Computed values

Formula, Symmetry, Case, Functional, Result, measured
RuSbTe4, P1, -, r2SCAN+rVV10, calculated band-gap energy 0.00 eV, -
TiV6Ga, F4132, -, DFT-r2SCAN, compression modulus 109 GPa, -
CrPdGe, P-62m, -, DFT-r2SCAN, formation energy per atom -0.29 eV per atom, -
CuGe2O5, P21/m, -, DFT-r2SCAN, cell volume per atom 9.7 A^3/atom, -
Ni2Pd16B3, C2/m, (11-3) surface, DFT-r2SCAN, E_surf 1.67 J/m^2, -
In3Te4Br, C2, -, rev-vdW-DF2, cell volume per atom 36.4 A^3/atom, -
Hf4Ir3Cu, Pm, -, DFT-r2SCAN, net magnetization 0.00 μ_B/atom, -
Y2RuO5, P63/mmc, -, DFT-r2SCAN, maximum local magnetic moment 1.83 μ_B; μ_0M_s 0.00 T; ferromagnetic stabilization energy relative to the lowest competing magnetic order -172 meV per magnetic atom, -
BaCdInBi2, I-4m2, -, r2SCAN+rVV10, calculated band-gap energy 0.00 eV, -
SrRuSi, P4/nmm, -, DFT-r2SCAN, mass per unit volume 4.70 g cm⁻³; cohesive energy 4.90 eV per atom; electronic DOS g(E_F) 0.281 per eV per atom, -
AuInMoS4, P-4m2, -, r2SCAN+rVV10, cell volume per atom 20.1 A^3/atom, -
CuP3Se2S6, P21212, -, DFT-r2SCAN, cell volume per atom 23.3 A^3/atom, -
Mn6PtSi, P-6m2, -, DFT-r2SCAN, compression modulus 98 GPa, -
SrB2O3(OH)2, P21, -, r2SCAN+rVV10, formation energy per atom -2.38 eV per atom, -
La12CoNi6, Im-3, -, DFT-r2SCAN, net magnetization 0.05 μ_B/atom, -
Gd2ZrO5, Cmcm, -, DFT-HSE06, calculated E_g (direct) 5.59 eV, -
MnRu7Si8, R3, "double counting: fixed, bands: pbesol, kelvin: 600", "PBEsol+DMFT at 600 K with a fixed double counting, paramagnetic", calculated paramagnetic-phase band gap from dynamical mean-field theory 0.0 eV; DMFT persistent local moment 2.76 μ_B; DMFT instantaneous local magnetic moment 3.09 μ_B, -
BaRu6O12, I4/m, -, DFT-r2SCAN, cell volume per atom 12.2 A^3/atom, -
Nb4Si3, I4/mcm, -, DFT-r2SCAN, cell volume per atom 15.8 A^3/atom, -
IrPtSnSiSb, P4/nmm, -, r2SCAN+rVV10, net magnetization 0.00 μ_B/atom, -
hexagonal FeScO3, -, -, r2SCAN+U, formation energy per atom -2.80 eV per atom, -
MgBe3SiP4, P63mc, -, DFT-r2SCAN, formation energy per atom -0.37 eV per atom, -
TiWC2, R-3m, -, DFT-r2SCAN, formation energy per atom -0.50 eV per atom, -
Tc2SBr2Cl4, C2/m, (100) surface, r2SCAN+rVV10, WF 6.31 eV, -
GaTa3N6, C2, -, DFT-r2SCAN, mass per unit volume 9.27 g cm⁻³; decomposition energy (negative if stable) 71 meV per atom; cohesive energy 6.62 eV per atom, -
Ti3O5, Cm, -, r2SCAN+U, maximum local magnetic moment 0.65 μ_B; μ_0M_s 0.00 T; ferromagnetic stabilization energy relative to the lowest competing magnetic order -8 meV per magnetic atom, -
Mg3Si4(BF4)6F16, C2, -, DFT-r2SCAN, mass per unit volume 2.29 g cm⁻³; decomposition energy (negative if stable) 6 meV per atom; cohesive energy 5.13 eV per atom, -
Sc6MnNi, Pnma, -, DFT-r2SCAN, net magnetization 0.00 μ_B/atom, -
Hf5MoN6, C2/m, -, DFT-r2SCAN, formation energy per atom -1.64 eV per atom, -
NiFeHTeO6, P21, -, r2SCAN+U, maximal altermagnetic spin-splitting energy 0.29 eV; mean altermagnetic spin-splitting energy ⟨ΔE⟩ 0.058 eV; E(lowest non-altermagnetic order) − E(lowest altermagnetic order) 7.3 meV per magnetic atom, -
Ti3VN5, Cm, -, DFT-r2SCAN, cell volume per atom 10.0 A^3/atom, -
magnesite (MgCO3), R-3c, -, DFT-r2SCAN, cell volume per atom 9.2 A^3/atom, volume 9.32 Å³/atom (diffraction)